We ran DFT-r2SCAN on La5Si4 [C2/m, no. 12] and found that its volume is 27 Å³ per atom. Experimentally, La5Si4 (P41212) has a volume of 27.78 Å³/atom (diffraction). We ran DFT-PBEsol on moganite (SiO2) [C2/c, no. 15] (strained +4.5% in shear between [010] and [001]) and found that its hole mass (harmonic mean over directions) is 3.004 m_e, its energy relative to the unstrained cell is 0.916 meV/atom and its shear stress is 0.506 GPa. When BaCaMg4P4 [Cmmm, no. 65] is calculated with PET-OMAD-S (machine-learned potential), the volume is 22 Å³ per atom. We ran DFT-r2SCAN on FePtSi [P63/mmc] (remark: without LO-TO splitting) and found that its top optical phonon is 319 cm⁻¹. When Pb2Cd2S3Se [R3m, no. 160] is calculated with DFT-r2SCAN, the hole mass (harmonic mean over directions) is 0.517 m_e. We ran HSE06+D3(BJ) on CH3N3O2Se [P-1, no. 2] and found that its calculated smallest direct gap is 5.049 eV. We ran WC on TaNb2Ni2Al7 [Cm, no. 8] (+3% [010] uniaxial strain) and found that its density of states within about 0.4 eV of the Fermi level is 0.630 states/eV per atom. We ran DFT-PBEsol on ZrNiSi3 [P2/m, no. 10] and found that its lowest optical phonon at the zone centre (negative if imaginary) is 83.10 cm⁻¹. We ran vdW-DF3-opt2 on Sc4RhNi2Ga [R-3m, no. 166] and found that its density of states within about 0.2 eV of the Fermi level is 0.643 states/eV per atom. We ran DFT-PBEsol on Zr2C3 [Cmcm, no. 63] (at the lattice parameters of Zr2B3) and found that its density of states within about 0.2 eV of the Fermi level is 0.305 states/eV per atom. When B6P2AsSb3 [P3m1, no. 156] is calculated with DFT-r2SCAN, the volume is 15 Å³ per atom. We ran PET-OMAD-S (machine-learned potential) on Sc4IrPt2Zn [R-3m, no. 166] and found that its lowest optical phonon at the zone centre (negative if imaginary) is 56.95 cm⁻¹. When Pt2CoAl4 [P4/mmm] is calculated with r2SCAN+rVV10, the volume is 15 Å³ per atom. When Nb6MoPd [Pmmm, no. 47] is calculated with vdW-DF-cx (remark: doubtful: it includes the strain energy of another functional's geometry), the energy relative to the I4/mmm order is -23.43 meV/atom. We ran DFT-HSE06 on Ag4AlGa3Se8 [C2, no. 5] (at the lattice parameters of Ag4AlGa3S8) (remark: doubtful: the cells may differ in a second way, such as a distortion that only some of them made, so their differences needn't come from the stated change) and found that its calculated smallest direct gap is 2.101 eV and its hole mass (harmonic mean over directions) is 0.376 m_e. When NbB2 [P63/mmc, no. 194] (at the lattice parameters of WB2) is calculated with PET-OMAD-S (machine-learned potential), the bulk modulus is 336 GPa. When La3Ag2NiGa2Sn [Imm2] is calculated with DFT (LDA), the calculated band gap is 0.0 eV. When scheelite-type SrMoO4 [I41/a, no. 88] is calculated with vdW-DF2, the mean electron mass is 2.39 electron masses. When Ti3AlC2 MAX phase (ε_biax = -3% in the (11-20) plane, all other strains zero) is calculated with r2SCAN+D3(BJ), the density of states within about 0.4 eV of the Fermi level is 0.278 states/eV per atom, the energy relative to the unstrained cell is 32.83 meV/atom and the mean in-plane stress, positive in tension is -15.04 GPa. We ran DFT-HSE06 on RbLiCrO4 [P31c, no. 159] and found that its calculated band gap is 4.5 eV. We ran DFT-PBEsol on Hf4GaO8 [F-43m, no. 216] (-1% equibiaxial strain in (001)) and found that its volume is 15 Å³ per atom. When La3Au2 [P4/mbm] is calculated with HISS, the calculated band gap is 0.0 eV. We ran DFT-r2SCAN on CrTi2MoN4 [R3m, no. 160] and found that its net moment is 0.3 μB per atom. When SnGe [Amm2, no. 38] (-1.5% [100] uniaxial strain) is calculated with DFT-PBEsol, the volume is 22 Å³ per atom.